Computed values

| formula | symmetry | method | atomic volume [Å³/atom] | measured |
|---|---|---|---|---|
| BaPtPH | P2_13 | r2SCAN | 18.8 | - |
| MoB | Pnma | r2SCAN | 10.3 | MoB (I41/amd): volume 10.23 Å³/atom (diffraction) |
| CsNa2As | Fm-3m | r²SCAN+rVV10 | 28.0 | - |
| LaSiI | P-3m1 | r²SCAN+rVV10 | 30.5 | - |
| Ga2AsSeBr | Pmn21 | HSE06 | 28.5 | - |
| Li2H | P-3m1 | optB86b-vdW | 11.6 | - |
| La2CdSe4 | I-42d | r²SCAN+rVV10 | 26.1 | - |
| La3Th5P8 | R-3m | r2SCAN | 26.1 | - |